* Y2AlN3 in Immm: DFT-r2SCAN (remark: doubtful) electron band mass 0.31 m₀
* Li2CdGe in Fm-3m, no. 225: DFT-r2SCAN lowest optical phonon frequency at Γ (imaginary shown as negative) 85.09 cm⁻¹
* half-Heusler CuCdSb: DFT-PBEsol (remark: without LO-TO splitting) ω_max(Γ) 154 cm⁻¹
* Cd2ZnCl6, sheet, +1.2% in-plane biaxial strain: WC lowest optical phonon frequency at Γ (imaginary shown as negative) 44.02 cm⁻¹
* Fe9Au2Ga10 in C2/m, no. 12: DFT-PBE unit cell dimension a 10.12 Å, lattice parameter b 7.671 Å, unit-cell parameter c 7.929 Å, ∠(a, c) of the conventional cell 103.9 °
* Ni3Sn2Bi2 in Cm, no. 8, [100] axis strained by +3%, remaining dimensions unchanged: DFT-PBEsol average nearest-neighbor distance 2.644 Å, shortest Ni–X distance (X in the first shell) 2.551 Å, longest Ni–X distance (X = first-shell neighbor) 2.953 Å
* Cs2SnPbI6 in P4/m, no. 83: PBE+D3 theoretical minimum direct band gap 1.019 eV; vs observed: Cs2SnPbI6 (alloy, Pnma): band gap 1.35 eV (film, optical absorption onset)
* HfTaNbN3 in Imm2, no. 44, pressurized to 16 GPa: DFT-PBEsol cell volume per atom 10 Å3/atom
* CoMoSi2 in P4/mmm, no. 123: DFT-PBE lowest optical phonon frequency at Γ (imaginary shown as negative) 73.44 cm⁻¹
* SnIn2Se4 in I-4m2, no. 119, cell parameters taken from SnAs2Se4: DFT-r2SCAN average nearest-neighbor distance 2.734 Å, ⟨dNN⟩ (In site, 6-fold coordination) 2.764 Å
* Bi2SSeTe in R3m, no. 160, (0001) in-plane biaxial strain of +0.5%: PBE+D3(BJ) strain perpendicular to the (0001) plane -0.588 %
* PbSrSn2O6 in P4/mmm, no. 123: DFT-PBEsol unit cell dimension a 4.070 Å, unit-cell parameter c 8.140 Å, theoretical density 7.739 g/cm3, average nearest-neighbor distance 2.200 Å
* PtIr3Si4 in P4mm, no. 99, cell parameters taken from PtNi3Si4: DFT-PBE electronic density of states near the Fermi level (within about 0.2 eV) 0.545 states/eV per atom
* MgAl2H8, sheet, +1% in-plane biaxial strain: PET-OMAD-S (machine-learned potential) strain energy per atom 0.553 meV/atom, mean in-plane stress (σxx + σyy)/2 (negative in compression) 0.385 N/m
* TaHfWC3 in I4mm, no. 107: rev-vdW-DF2 (remark: doubtful: it includes the strain energy of another functional's geometry) formation enthalpy -0.5 eV/atom
* Mg14AlGa in P-6m2, no. 187: DFT-PBE theoretical density 2.074 g/cm3, average nearest-neighbor distance 3.108 Å, unit cell dimension a 6.319 Å, unit-cell parameter c 10.12 Å, ⟨dNN⟩ (Ga site, 12-fold coordination) 3.129 Å
* InGaAlAs3 in P3m1, no. 156: DFT-HSE06 theoretical band gap Eg 0.8 eV
* In2SeS in Cm, no. 8, Cm atomic arrangement with 50% mixed pairs: PBE+D3(BJ) E − E(Cm order, 39% unlike pairs) -0.917 meV/atom
* WS2, sheet, uniaxially strained by +0.5% along a shortest lattice vector: MACE-MPA-0 (machine-learned potential) lowest optical phonon frequency at Γ (imaginary shown as negative) 261.2 cm⁻¹
* MgPbHfTiO6 in F-43m, no. 216: MACE-MPA-0+D3(BJ) (machine-learned potential) cell volume per atom 13 Å3/atom
* InI in Cmcm, no. 63, [010] axis strained uniaxially by +1.6%: WC theoretical minimum direct band gap 1.276 eV
* BaAg3Ga4 in P4/mmm: DFT-PBE (remark: doubtful) theoretical density 6.718 g/cm3, unit-cell parameter c 8.395 Å
* Ti2W2Cu in Cm, no. 8, [010] axis strained uniaxially by +2%: DFT-PBEsol unit cell dimension a 9.505 Å, lattice parameter b 3.299 Å, unit-cell parameter c 6.721 Å, theoretical density 11.57 g/cm3, average nearest-neighbor distance 2.657 Å, shortest Ti–X distance (X in the first shell) 2.674 Å
* VO2 in I41/amd, no. 141: vdW-DF-C09 total magnetic moment per atom 0.3 μB per atom